First-principles data

sperrylite (As2Pt), S at the As position, S doping level: 12.5% by PBEsol => lattice constant a 5.980 angstrom, average distance from the dopant site to its 4 nearest neighbors 2.470 angstrom, ΔV/V (per-atom volumes) -0.350 %
InGa2N3 in Cmc21 by PBE => lattice constant a 3.327 angstrom, cell parameter along the b axis 17.52 angstrom, unit-cell edge length c 5.386 angstrom, ρ_calc 6.267 g cm⁻³, mean nearest-neighbor separation 1.998 angstrom, average distance from N to its 4 nearest neighbors 2.045 angstrom
hexagonal Ge2Sb2Te5 in P-3m1, Hf substituting for Sb, 1 in 8 by rVV10 => lattice constant a 4.360 angstrom, unit-cell edge length c 17.23 angstrom, average distance from the dopant site to its 6 nearest neighbors 2.950 angstrom, ΔV/V (per-atom volumes) -0.135 %
CsCl-type HgLi in Pm-3m by PBE => lattice constant a 3.340 angstrom, ρ_calc 9.248 g cm⁻³, mean nearest-neighbor separation 2.893 angstrom, average distance from Hg to its 8 nearest neighbors 2.893 angstrom; vs observed: a = 3.287 Å (CsCl type)
Al2Ga2SSe3 in P3m1 by PBE+D3(BJ) => lattice constant a 3.705 angstrom, unit-cell edge length c 31.93 angstrom
GaAlO3 in R-3 by PBE => lattice constant a 4.932 angstrom, unit-cell edge length c 13.41 angstrom, ρ_calc 5.104 g cm⁻³, mean nearest-neighbor separation 1.899 angstrom, average distance from Al to its 6 nearest neighbors 1.933 angstrom
Ag4Ga4S6TeSe in P1, Mg substituting for Ga (site 3 of 4), 25% Mg by PBE => lattice constant a 6.851 angstrom, cell parameter along the b axis 6.973 angstrom, unit-cell edge length c 8.333 angstrom, average distance from the dopant site to its 4 nearest neighbors 2.481 angstrom, ΔV/V (per-atom volumes) 1.280 %
Cd2Mg2S3Se in Pmm2 by LDA => lattice constant a 4.083 angstrom, cell parameter along the b axis 4.085 angstrom, unit-cell edge length c 11.40 angstrom
AlGaO6Sc2 in R3, Zr at the Sc position (site 2 of 2), substituted fraction x = 1/8 by PBEsol => lattice constant a 5.114 angstrom, unit-cell edge length c 13.81 angstrom, average distance from the dopant site to its 6 nearest neighbors 2.126 angstrom, ΔV/V (per-atom volumes) 0.971 %
AsGaInSb in P3m1 by PBE => lattice constant a 4.371 angstrom, unit-cell edge length c 7.264 angstrom
CuIn4 in Ccce by PBEsol => lattice constant a 6.144 angstrom, cell parameter along the b axis 11.91 angstrom, unit-cell edge length c 6.181 angstrom, ρ_calc 7.678 g cm⁻³, mean nearest-neighbor separation 2.719 angstrom, minimum distance between any two atoms 2.719 angstrom
NiAs-type CrTe in P63/mmc by r²SCAN => lattice constant a 4.127 angstrom, unit-cell edge length c 6.439 angstrom; vs observed: a = 3.96, c = 6.17 Å (NiAs type (B8), X-ray powder diffraction)
GeS4Sn in P-3m1, P at the S position (next to 3 Ge), substituted fraction x = 1/16 by rev-vdW-DF2 => lattice constant a 3.595 angstrom, unit-cell edge length c 11.31 angstrom, average distance from the dopant site to its 3 nearest neighbors 2.441 angstrom, ΔV/V (per-atom volumes) -1.150 %
S3SeTiZr in P3m1, Sb at the S position (site 3 of 3), substituted fraction x = 1/12 by PBE+D3(BJ) => lattice constant a 3.534 angstrom, unit-cell edge length c 11.48 angstrom, average distance from the dopant site to its 3 nearest neighbors 2.796 angstrom, ΔV/V (per-atom volumes) 0.450 %
SSeSn in P3m1 by PBE+D3(BJ) => lattice constant a 3.749 angstrom, unit-cell edge length c 17.69 angstrom, ρ_calc 5.317 g cm⁻³, mean nearest-neighbor separation 2.639 angstrom, average layer-to-layer distance 5.895 angstrom
Al2GaSb3 in Cm by PBE => lattice constant a 7.615 angstrom, cell parameter along the b axis 13.22 angstrom, unit-cell edge length c 4.400 angstrom
MgO8W2Zn in P2 by PBEsol => lattice constant a 4.683 angstrom, cell parameter along the b axis 5.698 angstrom, unit-cell edge length c 4.930 angstrom, ρ_calc 7.389 g cm⁻³, mean nearest-neighbor separation 1.881 angstrom, average distance from Zn to its 6 nearest neighbors 2.099 angstrom
Pb5SSe4 in C2/m, Al substituting for Pb (site 1 of 3), 1 in 15 by r²SCAN => lattice constant a 7.476 angstrom, cell parameter along the b axis 4.305 angstrom, unit-cell edge length c 17.72 angstrom, average distance from the dopant site to its 6 nearest neighbors 2.663 angstrom, ΔV/V (per-atom volumes) -2.282 %
Na4CaCS in P-6m2, As substituting for S, 1 in 4 by PBEsol => lattice constant a 4.488 angstrom, unit-cell edge length c 8.766 angstrom, average distance from the dopant site to its 8 nearest neighbors 2.905 angstrom, ΔV/V (per-atom volumes) 1.595 %
MoSe4Ta, 2D slab by PBE => lattice constant a 3.405 angstrom, cell parameter along the b axis 5.909 angstrom, mean nearest-neighbor separation 2.568 angstrom, distance between the outermost atomic planes 3.351 angstrom, average distance from Ta to its 6 nearest neighbors 2.591 angstrom
hexagonal Laves phase CaMg2 by r²SCAN => lattice constant a 6.274 angstrom, unit-cell edge length c 9.952 angstrom; vs observed: a = 6.271, c = 10.17 Å
Ge3Si7 in C2, In substituting for Ge (site 1 of 2), 1 in 9 by PBE => lattice constant a 12.48 angstrom, cell parameter along the b axis 5.553 angstrom, unit-cell edge length c 8.827 angstrom, average distance from the dopant site to its 4 nearest neighbors 2.562 angstrom, ΔV/V (per-atom volumes) 1.618 %
4H-SnS2 in P63mc, P substituting for S (site 1 of 2), 1 in 16 by PBE+D3(BJ) => lattice constant a 3.688 angstrom, unit-cell edge length c 11.33 angstrom, average distance from the dopant site to its 3 nearest neighbors 2.587 angstrom, ΔV/V (per-atom volumes) -1.478 %
AlAsIn2Li4 in C2/m by PBEsol => lattice constant a 8.399 angstrom, cell parameter along the b axis 4.448 angstrom, unit-cell edge length c 8.264 angstrom, ρ_calc 4.269 g cm⁻³, mean nearest-neighbor separation 2.658 angstrom, average distance from Al to its 14 nearest neighbors 3.024 angstrom